HSE06@PBE gives a (100)-oriented B₃Al₂As₅ surface [C2] (film thickness 12.4 Å) a computed direct gap Eg,dir of 1.467 eV. PBE0@PBE gives SiGeO4 [P21] a computed direct gap Eg,dir of 7.258 eV. PBE gives InAlPAs [R3m] a computed direct gap Eg,dir of 0.804 eV. HSE06@PBE predicts that the (001) surface of magnesia (MgO) [Fm3̄m] (film thickness 8.5 Å) has a computed direct gap Eg,dir of 5.047 eV. Experiment gives bulk MgO (Fm-3m) a band gap of 7.8 eV.